First-principles data

Q: What does PET-OMat-S (machine-learned potential) give for CoNi₂CuAl₄ (Pmmm)?
A: The volume is 12.2 Å³/atom.

Q: What does rev-vdW-DF2 give for GeF2 (Pnma) (-1.5% uniaxial strain along [010])?
A: The volume is 15.9 Å³/atom.
As measured, unstrained GeF2 (P212121) has a volume of 16.73 Å³/atom (diffraction).